DFT results

[DFT-PBE] RhVO4 (rhodium vanadate) (Cmmm): shear modulus of elasticity = 84 GPa, modulus of elasticity = 224 GPa
[DD-r2SCANH with spin-orbit coupling] ThClF3 (C2/m): calculated Eg = 9.22 eV
[DFT-r2SCAN] MnSeI (Pmmn): enthalpy of formation = -0.69 eV atom⁻¹
[DFT-r2SCAN] LaInGaH (P-6m2): enthalpy of formation = -0.58 eV atom⁻¹
[DFT-r2SCAN] Ba2PdPt2B2 (C2/m): B0 = 111 GPa
[r2SCAN+rVV10] rock salt lithium iodide, without spin polarization: enthalpy of formation = -1.36 eV atom⁻¹ [measured: LiI (NaCl type, Fm-3m): formation enthalpy -271.1 kJ/mol, or -1.405 eV/atom (298 K)]
[DFT-r2SCAN] Rb2AuSn (Cmcm): enthalpy of formation = -0.22 eV atom⁻¹
[DFT-HSE06] BiOF (bismuth oxyfluoride) (P1): net spin moment = 0.00 Bohr magnetons per atom
[DFT-r2SCAN] Mg4GeSi (P4/mmm): shear modulus of elasticity = 50.4 GPa, modulus of elasticity = 117 GPa
[r2SCAN+rVV10] Au4HgPbP4 (P2_1/m): shear modulus of elasticity = 29 GPa, modulus of elasticity = 78 GPa
[r2SCAN+rVV10] PbGe7Te8 (R3m): calculated min. direct gap = 0.78 eV
[DFT-r2SCAN] BaCdGe (P-6m2): enthalpy of formation = -0.56 eV atom⁻¹
[DFT-HSE06] CaSnN2 (R-3m): calculated Eg = 2.84 eV [measured: band gap 2.3 eV (UV-vis diffuse reflectance)]
[rev-vdW-DF2] ThSe2 (Pnma): mean atomic volume = 25.4 Å3/atom [measured: volume 25.41 Å³/atom (diffraction)]
[r2SCAN+rVV10] Mn(NH3)Se (P2_1/m): enthalpy of formation = -0.56 eV atom⁻¹
[r2SCAN+rVV10] KMnCl3 (potassium manganese chloride) (Pm-3m): density = 2.72 g cm⁻³, decomposition energy (negative if stable) = 18 meV atom⁻¹, cohesive energy of the solid = 3.61 eV atom⁻¹ [measured: KMnCl3 (tetragonal perovskite): density 2.67 g/cm³ (flotation in toluene)]